CuZnSn2O6 (R3, No. 146); GGA-PBE; a: 5.336 Å; c lattice constant: 14.22 Å; calculated density: 6.566 g/cc; average distance from each atom to its closest neighbor: 2.051 Å
In3Ga2Al3N8 (P3m1, No. 156), -2.4% uniaxial strain along [11-20]; GGA-PBE; a: 3.311 Å; c lattice constant: 21.80 Å; calculated density: 5.520 g/cc; average distance from each atom to its closest neighbor: 1.970 Å; minimum first-shell distance around Al: 1.877 Å; maximum first-shell bond length around aluminum: 1.994 Å
titanite-type MnSi2O5, no spin; GGA-PBEsol; a: 6.954 Å; lattice constant b: 7.754 Å; c lattice constant: 6.635 Å; calculated density: 4.157 g/cc; average distance from each atom to its closest neighbor: 1.684 Å [experiment: MnSi2O5 (C2/c): a = 6.332, b = 8.161, c = 6.583 Å (single crystal, 293 K, single-crystal X-ray diffraction, on the paper's own axes)]
ZrCoH3 (Cmcm, No. 63); GGA-PBE; a: 3.533 Å; lattice constant b: 10.39 Å; c lattice constant: 4.322 Å; calculated density: 6.415 g/cc; average distance from each atom to its closest neighbor: 1.748 Å; minimum first-shell distance around Co: 1.613 Å [experiment: a = 3.527, b = 10.463, c = 4.343 Å (powder, 298 K, diffraction, on the paper's own axes), density 6.5 g/cm³]
Lu2S3 (R-3c); GGA-PBEsol; a: 6.668 Å; c lattice constant: 18.02 Å; calculated density: 6.408 g/cc; average distance from each atom to its closest neighbor: 2.628 Å; minimum first-shell distance around Lu: 2.628 Å; maximum first-shell bond length around lutetium: 2.698 Å [experiment: a = 6.722, c = 18.16 Å (ε, Al2O3 structure), density 6.26 g/cm³ (rhombohedral, 298 K)]
Y2ScAlO6 (P-6m2, No. 187); GGA-PBEsol; a: 3.510 Å; c lattice constant: 11.73 Å; calculated density: 4.586 g/cc; average distance from each atom to its closest neighbor: 2.009 Å; minimum first-shell distance around Y: 2.255 Å; maximum first-shell bond length around yttrium: 2.271 Å
TaCo3 (R-3m, No. 166); GGA-PBEsol; a: 5.089 Å; c lattice constant: 18.50 Å; calculated density: 12.88 g/cc; average distance from each atom to its closest neighbor: 2.457 Å; minimum first-shell distance around Co: 2.400 Å; maximum first-shell bond length around cobalt: 2.689 Å [experiment: a = 5.186, c = 18.87 Å (diffraction); TaCo3 (α, Cu3Au type, Pm-3m): density 12.25 g/cm³ (X-ray density, metastable phase, X-ray diffraction)]
ordered Hf0.5Zr0.5N (P4/mmm, No. 123); GGA-PBE; a: 3.230 Å; c lattice constant: 4.563 Å; calculated density: 10.38 g/cc; average distance from each atom to its closest neighbor: 2.282 Å; minimum first-shell distance around N: 2.282 Å; maximum first-shell bond length around nitrogen: 2.284 Å
ordered TiGe0.25Si1.75 (C2, No. 5); r²SCAN; a: 4.816 Å; lattice constant b: 8.269 Å; c lattice constant: 8.563 Å; calculated density: 4.487 g/cc; average distance from each atom to its closest neighbor: 2.532 Å; ∠(a, c) of the conventional cell: 90.04 deg
Cu4OS (P-43m, No. 215), -2% uniaxial strain along [111]; GGA-PBEsol; a: 4.540 Å; calculated density: 5.365 g/cc; average distance from each atom to its closest neighbor: 1.880 Å; minimum first-shell distance around S: 2.095 Å; maximum first-shell bond length around sulfur: 2.096 Å; average lateral strain: 0.976 %
EuMn2CoGa2 (P6/mmm, No. 191); PBE+U; a: 9.339 Å; c lattice constant: 4.079 Å
monoclinic Ba2BiTaO6; GGA-PBEsol; a: 10.39 Å; lattice constant b: 6.009 Å; c lattice constant: 6.086 Å; calculated density: 8.139 g/cc; average distance from each atom to its closest neighbor: 2.160 Å; ∠(a, c) of the conventional cell: 125.2 deg
CuCo4AlSe8 (F-43m, No. 216), -0.5% uniaxial strain along [111]; GGA-PBE; a: 10.13 Å; calculated density: 6.122 g/cc; average distance from each atom to its closest neighbor: 2.393 Å; minimum first-shell distance around Co: 2.362 Å; maximum first-shell bond length around cobalt: 2.436 Å; average lateral strain: 0.134 %
BaZnPF (P4/nmm); GGA-PBE; a: 4.171 Å; c lattice constant: 9.520 Å; calculated density: 5.067 g/cc; average distance from each atom to its closest neighbor: 2.578 Å [experiment: a = 4.156 Å (powder)]
Sc2InGaAl2N6 (C2), at 8 GPa; GGA-PBEsol; a: 5.285 Å; lattice constant b: 9.061 Å; c lattice constant: 5.281 Å; calculated density: 5.763 g/cc; average distance from each atom to its closest neighbor: 2.069 Å; minimum first-shell distance around Ga: 2.066 Å
WMo2VTe8 (Pm), +1% biaxial strain in the (001) plane; PBE+D3(BJ); a: 6.383 Å; lattice constant b: 3.504 Å; c lattice constant: 13.00 Å; calculated density: 8.289 g/cc; average distance from each atom to its closest neighbor: 2.718 Å; minimum first-shell distance around Te: 2.657 Å
L10 IrMn, -1.2% biaxial strain in the (110) plane; GGA-PBE; a: 2.705 Å; c lattice constant: 3.567 Å; calculated density: 15.72 g/cc; average distance from each atom to its closest neighbor: 2.601 Å; minimum first-shell distance around Mn: 2.601 Å; maximum first-shell bond length around manganese: 2.705 Å [experiment: unstrained IrMn (P4/mmm): a = 2.726, c = 3.643 Å (diffraction)]
ordered Mg0.4Zn0.6O (I-4m2, No. 119), at 3 GPa; GGA-PBE; a: 3.260 Å; c lattice constant: 22.61 Å; calculated density: 4.489 g/cc; average distance from each atom to its closest neighbor: 1.978 Å; minimum first-shell distance around Mg: 1.969 Å; maximum first-shell bond length around magnesium: 1.969 Å
Ge5Si3 (P3m1); GGA-PBE; a: 3.986 Å; c lattice constant: 13.08 Å; calculated density: 4.127 g/cc; average distance from each atom to its closest neighbor: 2.427 Å
Hf2ZrWC4 (C2/m, No. 12), -1% biaxial strain in the (100) plane; r²SCAN; a: 10.79 Å; lattice constant b: 3.197 Å; c lattice constant: 5.534 Å; calculated density: 12.01 g/cc; average distance from each atom to its closest neighbor: 2.242 Å; minimum first-shell distance around Zr: 2.292 Å
Sr2CrSnO6 (Fm-3m, No. 225); r²SCAN; a: 7.898 Å; calculated density: 5.958 g/cc; average distance from each atom to its closest neighbor: 2.103 Å
Ba2OI2 (Cmmm, No. 65), +1% uniaxial strain along [010]; GGA-PBE; a: 6.158 Å; lattice constant b: 15.15 Å; c lattice constant: 3.889 Å; calculated density: 4.985 g/cc; average distance from each atom to its closest neighbor: 3.062 Å; minimum first-shell distance around Ba: 2.627 Å
GaInO3 (R3c, No. 161), +1.5% biaxial strain in the (0001) plane; GGA-PBE; a: 5.410 Å; c lattice constant: 13.88 Å; calculated density: 6.585 g/cc; average distance from each atom to its closest neighbor: 2.015 Å; minimum first-shell distance around Ga: 1.978 Å; maximum first-shell bond length around gallium: 2.168 Å
Cr4Mn4Ge7 (I4/mmm, No. 139); GGA-PBE; a: 12.95 Å; c lattice constant: 5.066 Å